La3Li3Sb4 in I-43d | evGW@r2SCAN | calculated lowest direct bandgap: 0.454 eV
GaS in R-3m, +2% biaxial strain in the (10-10) plane, other dimensions held | rev-vdW-DF2 | calculated lowest direct bandgap: 1.272 eV; vs experiment: GaS (3-layer polytype, R-3m): band gap = 2.55 eV (film, room-temperature photoluminescence)